Simulation summary

CaZrN₂ (space group R3̄m) by BEEF-vdW → V/N 13 Å^3/atom
Hf2SnGeO8 (space group Pmmm) by PBEsol → CBM effective mass 0.36 m0
carbon dioxide (CO₂) (space group Fm3̄m), at 4 GPa by LDA → density of states N(E) averaged over approximately EF ± 0.2 eV 0.559 states/eV per atom, Fermi-surface average of vF 4.306 10⁵ m/s, enthalpy with the P42/mnm phase taken as zero 3289 meV atom⁻¹
Ru₂AgCu₅ (space group P3m1), uniaxially strained by +3% along [0001], zero transverse strain by r²SCAN → reflectance R at λ = 589 nm 67.91 %, index of refraction n for 589 nm light 2.445, k (589 nm) 4.313, index of refraction n for 193 nm light 0.948, k (193 nm) 1.819
Sr₂ZrSnO₆ (space group C2/m) by r²SCAN (remark: doubtful) → hole eff. mass (directional harmonic avg.) 2.080 m0
Ir₂Co₅Ni₃ (space group P3m1) by r²SCAN → net magnetic moment μ 1.3 μB/atom
chalcopyrite AGS, ε_biax = +1.6% in the (110) plane by HSE06 → CBM effective mass 0.19 m0
Ga₂BPAs₂ (space group Imm2) by GW (G₀W₀@HSE06) → calculated VBM–CBM gap 1.3 eV
LuSe2 (space group Pmmn), +3% uniaxial strain along [100] by rev-vdW-DF2 (remark: doubtful: the cells may differ in a second way, such as a distortion that only some of them made, so their differences needn't come from the stated change) → density of states N(E) averaged over approximately EF ± 0.4 eV 0.070 states/eV per atom
Ba₂LiAg₃Sn₄ (space group P4̄m2) by PBEsol → reflectance R at λ = 589 nm 46.60 %, index of refraction n for 589 nm light 1.816, k (589 nm) 2.382, index of refraction n for 193 nm light 0.867, k (193 nm) 1.709
BaSr₂Zn₃O₆ (space group C2) by PBEsol → CBM effective mass 0.36 m0
Zr₂S₃Se (space group Fmm2), at 12 GPa by r²SCAN → density of states N(E) averaged over approximately EF ± 0.2 eV 0.394 states/eV per atom
ZnInF₆ (space group R3̄), -1.2% strain applied along the [0001] axis by r²SCAN → V/N 13 Å^3/atom
Cu₂PbTe₃ (space group Imm2), at 2 GPa by r²SCAN → V/N 29 Å^3/atom
La3Sc2In2N7 (space group I4/mmm), on the lattice of Y3Sc2In2N7 by HSE06 → calculated VBM–CBM gap 0.0 eV
sulphur (S) (space group Pnnm), at 6 GPa by r2SCAN+D3(BJ) → d_max from S to its first coordination shell 2.040 angstrom, volumetric strain -21.50 %
Hf₂TiCrN₄ (space group Imma), Imma atomic arrangement with 62% mixed pairs by PBEsol+DMFT → maximum PM-phase persistent d-shell moment 1.612 μB, maximum instantaneous local moment of a d shell 2.281 μB, mass enhancement m*/m 3.072
HfTe (space group P-6m2) by RPA@r2SCAN → ΔHf -0.8 eV per atom
BaCdAsF (space group P4/nmm), -1.5% strain applied along the [001] axis by PBEsol → V/N 23 Å^3/atom
NiTlTe (space group C2/m) by PBEsol → density of states N(E) averaged over approximately EF ± 0.2 eV 0.335 states/eV per atom
Ca2TeF2 (space group P-3m1), -0.5% biaxial strain in the (11-20) plane by HSE06 → CBM effective mass 0.53 m0
Li₇Pt₂ (space group P3̄1m) by MACE-MPA-0 (machine-learned potential) → V/N 16 Å^3/atom
Y₂NiO₄ (space group I4/mmm), at the lattice parameters of La₂NiO₄ by r²SCAN → largest on-site spin moment 1.554 μB
MnSe (space group P63/mmc) by SOGGA (remark: not the ground state) → bulk modulus B0 48 GPa
InGaB2As4 (space group P1), +0.75% biaxial strain in the (001) plane by evGW0@r2SCAN → calculated smallest valence-to-conduction band gap at the same k-point 0.541 eV
MgZnPbVO₆ (space group R3) by PET-OMat-S (machine-learned potential) → shear modulus (VRH average) 44.75 GPa, E_VRH 114.9 GPa, elastic constant C11 172.7 GPa, elastic constant C12 59.13 GPa, elastic constant C13 46.47 GPa, elastic constant C33 152.3 GPa
zinc metasilicate (ZnSiO₃) (space group Ibam) by DD-r2SCANH (remark: doubtful: a label or description may not fit the structure that was computed) → calculated smallest valence-to-conduction band gap at the same k-point 7.953 eV
bcc elemental iron, ferromagnetic alignment by WC → density of states N(E) averaged over approximately EF ± 0.4 eV 0.945 states/eV per atom, spin polarization ratio near the Fermi energy 35.85 %, largest on-site spin moment 2.131 μB; vs lab value: Fe (Im-3m): ordered moment = 2.2 μB (for Fe, neutron scattering)
potassium hexafluoroantimonate(V) (KSbF₆) (space group R3̄), at the lattice parameters of KUF₆ by PBEsol (remark: doubtful; without LO-TO splitting) → highest optical phonon frequency at Γ 610 cm^-1
Ta6Pt7 (space group R-3m) by EAM (force field) → shear modulus (VRH average) 45.68 GPa, E_VRH 126.9 GPa, elastic constant C11 263.3 GPa, elastic constant C12 157.6 GPa, elastic constant C13 152.0 GPa, elastic constant C33 260.4 GPa
Fe2In (space group P-3m1) by HSE06 → V/N 15 Å^3/atom
HfTaS2Se2, sheet, +4.8% biaxial strain in its plane by PBEsol → density of states N(E) averaged over approximately EF ± 0.2 eV 0.445 states/eV per atom, total energy per atom referenced to zero strain 46.85 meV atom⁻¹, average in-plane stress σ2D (+ tensile, − compressive) 4.028 N/m